crystal  space group  system  functional  cell volume per atom [Å3/atom]  experiment
trigonal GaBN2  P3m1, #156  -  WC  8.8  -
rhombohedral Zr2Si3C3Sn2  R3m, #160  -  MACE-MPA-0 (machine-learned potential)  17.2  -
rhombohedral CdGePAs  R3m, #160  -  PET-MAD-S 1.6 (machine-learned potential)  24.5  -
cubic calcium dichloride  Fm-3m, #225  -  SevenNet-l3i5+D3(BJ) (machine-learned potential)  24.7  CaCl2 (Pnnm): volume = 28.09 Å³/atom (diffraction)
monoclinic Li4InVO6  Cm, #8  -0.5% (001) biaxial strain  PET-OMat-S (machine-learned potential)  12.0  -
trigonal AuCuAl  P3m1, #156  under an applied pressure of 9 GPa  PET-OMat-S (machine-learned potential)  14.3  -
monoclinic Ti2CuAl3  Cm, #8  +0.75% (010) biaxial strain  EAM (force field)  16.4  -
tetragonal ordered Zr0.5Ti0.5S2  P-4m2, #115  -  GGA-PBE  19.6  -
SiGe  P3m1  -  PET-OMAD-S (machine-learned potential)  21.2  -
tetragonal bismuth orthoniobate  I-4m2, #119  under an applied pressure of 20 GPa  r²SCAN  14.4  BiNbO4 (P-1) at ambient pressure: volume = 13.55 Å³/atom (diffraction)
AlN  Fm-3m  -1% biaxial strain in the (111) plane  GGA-PBEsol  8.1  unstrained AlN (P63mc): volume = 10.43 Å³/atom (diffraction)
trigonal AgCuI2  P3m1, #156  -  PBE+SOC  32.0  -
orthorhombic Mn3Fe9Co4  Pmmm, #47  under uniaxial strain of +1.5% in the [001] direction  SevenNet-l3i5 (machine-learned potential)  11.4  -
tetragonal SrCu2O2  I4_1/amd, #141  +2% (110) biaxial strain  GGA-PBE  15.4  -
monoclinic ordered Ge0.25Si0.75O2  P2/m, #10  -  PET-MAD-S 1.6 (machine-learned potential)  8.2  -
orthorhombic PtCoTaAs3  Pmc2_1, #26  -  GGA-PBE  15.9  -
hexagonal Y3Mn6NiC2  P6_3/mmc, #194  -  GGA-PBE  14.0  -
monoclinic ordered Sn0.75Ge0.25O2  C2/m, #12  +2% (001) biaxial strain  CHGNet 0.3.0+D3(BJ) (machine-learned potential)  11.8  -
monoclinic CoPdSi2  P2_1, #4  +1.6% (001) biaxial strain  GGA-PBE  12.7  -
orthorhombic ordered Mg0.25Zn0.75O  Amm2, #38  under uniaxial strain of -1.2% in the [010] direction  r²SCAN+D3(BJ)  11.7  -
tetragonal sodium tetrathioarsenate  P-42_1c, #114  -  GGA-PBE  22.7  -
Ta5Ge3  I4/mcm  -0.75% biaxial strain in the (001) plane  GGA-PBEsol  16.3  -
monoclinic CdMnS2  Cm, #8  under uniaxial strain of +0.8% in the [100] direction  PET-OMat-S+D3(BJ) (machine-learned potential)  23.1  -
trigonal TiSn2Se6  P-3m1, #164  -  PBE+D3(BJ)  23.9  -